Computed values

formula & space group & case & theory & atomic volume [Å³ per atom] & experiment \\
\hline
Al₃PdTaTi & Amm2 & - & LDA & 15 & - \\
MoN₂ & P6̄m2 & (0001) biaxial strain, ε = -2% & B1WC & 9 & - \\
PbIn₂GeTe₂ & Cm & (001) biaxial strain, ε = +1% & LDA & 34 & - \\
BiCdInCl₆ & P312 & - & r2SCAN+SOC & 32 & - \\
Si₃C & Pmn2₁ & (100) biaxial strain, ε = -1% & MS-B86bl & 15 & - \\
AlGaAs₂ & P3m1 & (0001) biaxial strain, ε = +0.5% & r²SCAN & 23 & - \\
Sc₃GeTe₂ & Immm & - & PBEsol & 23 & - \\
Al₃AgLi₂Te₆ & P31m & - & r²SCAN & 27 & - \\
Mg₂GeO₄ & Cmc2₁ & pressure: 5 GPa & r²SCAN & 9 & Mg2GeO4 (Fd-3m) at ambient pressure: volume = 10.01 Å³/atom (diffraction) \\
Ag₄Au₃ & Immm & - & HSEsol & 17 & - \\
Sn2S3 & R-3m & - & rVV10 & 24 & Sn2S3 (Pnma): volume = 23.34 Å³/atom (diffraction) \\
Nb2PdSi2 & Immm & - & HSE06 & 15 & - \\
Sn2BiSbSe5 & R3m & - & rVV10 & 30 & - \\
PtIr₄ & I4/m & - & PBEsol & 14 & - \\
ZnHgMg₂S₄ & P3m1 & pressure: 4 GPa & LDA & 21 & - \\
RbKHgP & P63mc & - & HSE06 & 33 & - \\
ZnMg₃O₄ & Pmmm & -3% axial strain in the [010] direction & PBEsol & 9 & - \\
ScMoN3 & Ama2 & +4.5% biaxial strain in the (100) plane & rMS-RPBEl & 14 & - \\
beta-Mo₂ZrO₈ & - & - & r²SCAN & 13 & volume = 13.00 Å³/atom (diffraction) \\
GaYMgO₄ & Imma & - & r²SCAN & 12 & - \\
Sn₂GeSi & P4̄m2 & pressure: 2 GPa & SOGGA & 27 & - \\
Ga₅N₄Sb & R3m & - & r²SCAN & 15 & - \\
NbTaCa₄N₆ & C2 & - & rVV10 & 13 & - \\
Zn4Se3Te & Pmm2 & - & rVV10 & 24 & - \\
Fe₃Ta₂Sc & P4/mmm & - & PBEsol & 14 & - \\
InZn₂AgS₄ & I4̄2m & - & SevenNet-0 (machine-learned potential) & 23 & - \\
ZnRu₂W & Fm3̄m & pressure: 10 GPa & HSE06 & 13 & - \\
GaInCuAuTe₃Se & P1 & - & HSE06 & 29 & - \\
CuAuCdSiTe4 & I-4 & - & sX-LDA & 29 & - \\
MoNb₃S₈ & R3m & (0001) biaxial strain, ε = +3% & r2SCAN+D3(BJ) & 20 & - \\
AuAgBa₂As₂ & P6̄m2 & - & PBEsol & 27 & - \\
VZrHfN₃ & P6₃mc & - & PBEsol & 11 & - \\